DFT results

CoAuO$_{2}$ [P6$_{3}$/mmc] / HSE06 / lattice constant a 2.891 Å / lattice constant c 12.06 Å / D$_{calc}$ 10.95 g/cm³ / mean NN distance 1.955 Å / average distance d$_{avg}$ from Au to the 2 nearest atoms 2.080 Å
SrNbNO2 [P4mm], As substituting for N, 1 in 8 / r2SCAN / lattice constant a 3.918 Å / lattice constant c 4.797 Å / average distance from the dopant atom to the nearest neighboring atom 2.345 Å / per-atom volume change ΔV/V$_{0}$ 4.856 %
Sc$_{4}$AsSe$_{3}$ [I4/mmm], substitutional silicon impurity at the arsenic site (Si$_{\mathrm{As}}$), 1 out of 4 / r2SCAN / lattice constant a 5.461 Å / lattice constant c 11.01 Å / mean dopant-site bond length (CN = 6) 2.648 Å / per-atom volume change ΔV/V$_{0}$ 0.048 %
ZrICl [Cm] / r2SCAN+D3(BJ) / lattice constant a 14.93 Å / b-axis lattice constant 3.570 Å / lattice constant c 6.450 Å / D$_{calc}$ 4.913 g/cm³ / mean NN distance 2.727 Å / average distance d$_{avg}$ from Cl to the 3 nearest atoms 2.659 Å
W3Si5C8 [Pm] / r2SCAN / lattice constant a 5.610 Å / b-axis lattice constant 3.080 Å / lattice constant c 10.52 Å
FeRbO$_{6}$I [P312] / r2SCAN / lattice constant a 5.017 Å / lattice constant c 6.392 Å / D$_{calc}$ 4.340 g/cm³ / mean NN distance 1.991 Å / minimum distance between any two atoms 1.878 Å
YSi$_{3}$ [I4/mmm], substitutional arsenic impurity at the silicon site (As$_{\mathrm{Si}}$) (site 2 of 2), 1 out of 24 / r2SCAN / lattice constant a 7.249 Å / lattice constant c 10.84 Å / mean dopant-site bond length (CN = 5) 2.696 Å / per-atom volume change ΔV/V$_{0}$ 0.836 %
Hg$_{3}$Cs$_{2}$Se$_{4}$ [C2/m], substitutional gold impurity at the mercury site (Au$_{\mathrm{Hg}}$) (next to 4 Se), 1 out of 12 / PBEsol / lattice constant a 13.82 Å / b-axis lattice constant 14.34 Å / lattice constant c 6.562 Å / mean dopant-site bond length (CN = 4) 2.696 Å / per-atom volume change ΔV/V$_{0}$ 0.107 %
Cd$_{2}$Ca [P6$_{3}$/mmc] / r2SCAN / lattice constant a 5.997 Å / lattice constant c 9.589 Å [experiment: a = 5.996, c = 9.654 Å (C14)]
Y3Ru2Al9 [Immm] / r2SCAN / lattice constant a 4.306 Å / b-axis lattice constant 9.550 Å / lattice constant c 12.42 Å
CaSnO3 [R-3], Zr substituting for Ca, 1 in 8 / r2SCAN / lattice constant a 5.566 Å / lattice constant c 14.98 Å / mean dopant-site bond length (CN = 6) 2.134 Å / per-atom volume change ΔV/V$_{0}$ 0.214 %
PtSr$_{3}$ [P312] / r2SCAN / lattice constant a 7.435 Å / lattice constant c 7.103 Å
fcc Rh, ruthenium at a substitutional site (Ru$_{\mathrm{Rh}}$), 1 out of 27 / r2SCAN / lattice constant a 3.799 Å / mean dopant-site bond length (CN = 12) 2.666 Å / per-atom volume change ΔV/V$_{0}$ -0.071 %
antifluorite Mg2Ge [Fm-3m], Te substituting for Ge, 1 in 16 / r2SCAN / lattice constant a 6.397 Å / mean dopant-site bond length (CN = 8) 3.007 Å / per-atom volume change ΔV/V$_{0}$ 1.437 %
Bi$_{2}$Ag$_{2}$Ba [Cmme], substitutional gold impurity at the bismuth site (Au$_{\mathrm{Bi}}$) (5-fold site), 1 out of 12 / PBEsol (remark: doubtful: the k-mesh, or the interpolation on it, may be too coarse) / lattice constant a 6.881 Å / b-axis lattice constant 6.907 Å
In7GaP7As [Pm], Si substituting for P (site 5 of 7), 1 in 14 / r2SCAN / lattice constant a 7.222 Å / b-axis lattice constant 4.117 Å / lattice constant c 13.71 Å / mean dopant-site bond length (CN = 4) 2.549 Å / per-atom volume change ΔV/V$_{0}$ 0.432 %
SnIn$_{3}$AuSb [Pmm2] / r2SCAN (remark: doubtful: the k-mesh, or the interpolation on it, may be too coarse) / lattice constant a 4.685 Å / b-axis lattice constant 4.769 Å / lattice constant c 7.437 Å
β-V$_{2}$Cu$_{3}$O$_{8}$ / r2SCAN (remark: not the ground state) / lattice constant a 6.224 Å / b-axis lattice constant 7.937 Å / lattice constant c 6.437 Å / β (conventional cell) 110.3 deg [experiment: a = 6.253, b = 8.002, c = 6.377 Å (powder X-ray diffraction, on the paper's own axes)]
Ra$_{2}$TeH$_{2}$ [I4/mmm] / r2SCAN / lattice constant a 4.525 Å / lattice constant c 14.45 Å / D$_{calc}$ 6.530 g/cm³ / mean NN distance 2.967 Å / average distance d$_{avg}$ from Te to the 20 nearest atoms 4.125 Å
AlIn$_{5}$P$_{6}$ [Pm] / HSE06 / lattice constant a 7.137 Å / b-axis lattice constant 4.118 Å / lattice constant c 10.09 Å / D$_{calc}$ 4.406 g/cm³ / mean NN distance 2.488 Å / average distance d$_{avg}$ from Al to the 4 nearest atoms 2.415 Å
InScN$_{2}$ [Pmc2$_{1}$] / r2SCAN / lattice constant a 3.549 Å / b-axis lattice constant 6.115 Å / lattice constant c 5.504 Å
Nb$_{6}$TaC$_{2}$N$_{5}$ [P-6m2], substitutional lead impurity at the niobium site (Pb$_{\mathrm{Nb}}$) (site 1 of 3), 16.7% Pb substitution / r2SCAN / lattice constant a 3.029 Å / lattice constant c 21.49 Å / mean dopant-site bond length (CN = 6) 2.840 Å / per-atom volume change ΔV/V$_{0}$ 10.64 %
WMnRu2 [Fm-3m] / PBEsol / lattice constant a 6.069 Å
Nb2MoSe4Te2 [P3m1] / rVV10 / lattice constant a 3.536 Å / lattice constant c 20.58 Å